Simulation summary

TlErS2 (R-3m) was studied in DFT-r2SCAN, where its formation enthalpy equals -1.7 eV atom⁻¹.
La2ReO5 (I4/m, no. 87) was studied in evGW0, where its theoretical bandgap equals 2.6 eV.
Sc4SiN3 (P63/mmc, no. 194) was studied in r2SCAN, with independent particles, where its film k at 365 nm equals 1.47 and its optical constant n of the film at a wavelength of 365 nm equals 2.27.
Mn3Os13 (Amm2, no. 38) (double counting: fixed, bands: pbesol, kelvin: 600) was studied in PBEsol+DMFT at 600 K with a fixed double counting, where its change in resistivity ρ on lowering the assumed scattering rate from Γ to Γ/10 equals 42 %, its DMFT power factor in the paramagnetic state at 600 K equals 1.8 μW/(cm K²) and its electronic thermal conductivity κ_e in the paramagnetic state at 600 K from DMFT equals 66.6 W/(m·K).
Within DFT-r2SCAN, NbPdSi (Pnma) is found to have a modulus of rigidity of 90 GPa and an E of 235 GPa.
Within DFT-r2SCAN, IrAl3 (P63/mmc, no. 194) is found to have a mass density of 7.42 g/cm3, a signed distance to the hull of all other phases (positive above) of -15 meV per atom, an E_coh of 5.22 eV atom⁻¹ and a DOS(E_F) of 0.22 per eV per atom.
Within DFT-r2SCAN, ordered Hf0.5Zr2.5N2 (C2/m, no. 12) is found to have a formation enthalpy of -1.6 eV atom⁻¹.
Within DFT-r2SCAN, ordered Mg0.5Zn0.5S (Pna21, no. 33) is found to have an atomic volume of 21 Å³/atom.
Within r2SCAN+rVV10, La2OSe2 (P21/c, no. 14) is found to have an a-axis lattice thermal conductivity at 300 K (r2SCAN, phonon BTE) of 2.27 W/(m·K), a κ_ph(300 K) parallel to b from the Peierls–Boltzmann equation at the r²SCAN level of 2.88 W/(m·K), a lattice thermal conductivity κ_L in the c direction at 300 K from the phonon BTE with the r2SCAN functional of 2.63 W/(m·K), a phonon mean free path at which the normalized cumulative κ_L reaches 0.5 (BTE with r2SCAN, T = 300 K) of 34.0 nm, a lattice contribution to the thermal conductivity at 300 K (directional average, single isotope per element, r2SCAN + BTE) of 2.59 W/(m·K) and a four-phonon contribution to the total scattering rate of heat-carrying phonons at 300 K (BTE, r2SCAN) of 4.7 %.
Within DFT-r2SCAN, the (100) Rh5Pt4 surface (I4/mmm, no. 139) is found to have an electron work function of 4.8 eV.
Within HSE06+D3, Bi2Sn2Te5 (P-3m1) is found to have an isotopically pure mean κ_L at 300 K (HSE06, BTE) of 1.99 W/(m·K).
CuInSnS4 (Imma, no. 74) was studied in perturbation theory (r2SCAN), where its ε_inf specified in the AMSET settings equals 8.9.
1T-Li2NiO2 was studied in r2SCAN+U, where its atomic volume equals 8 Å³/atom. Experiment gives Li2NiO2 (Immm) a volume of 9.39 Å³/atom (diffraction).
the (010) CaCoSi2 surface (Cmcm, no. 63) (spin-restricted) was studied in DFT-r2SCAN, where its electron work function equals 2.6 eV.
Cr3MnAl2 (P4/mmm, no. 123) was studied in DFT-r2SCAN, where its atomic volume equals 13 Å³/atom.
Within DFT-r2SCAN, PrTi2Ir2 (I4/mmm) is found to have an atomic volume of 20 Å³/atom.